Compound	Symmetry	Functional	Volume per atom [Å³/atom]	observed
Zr$_2$Nb$_6$C$_7$	No. 212	DFT (r2SCAN)	12.5	-
sodium wolframate	No. 15	r²SCAN+rVV10	12.3	Na2WO4 (Fd-3m): volume 13.59 Å³/atom (298 K, diffraction)